Compound, Space group, System, observed, Theory, Result
MnRhCoGe, #216, "point defect Zn(Rh), 1-in-8 replacement", -, GGA-PBEsol, lattice parameter a 5.846 angstrom; average distance from the dopant site to its 8 nearest neighbors 2.520 angstrom; relative change in mean atomic volume -0.075 %
U₂AsN₂, #164, -, "ordered moment 1.6 μB (for U, 4 K, neutron diffraction)", GGA-PBEsol, DOS within ~0.4 eV of E_F 1.699 states/eV per atom; spin polarisation near the Fermi level 56.50 %; largest atomic spin magnetic moment 1.037 Bohr magnetons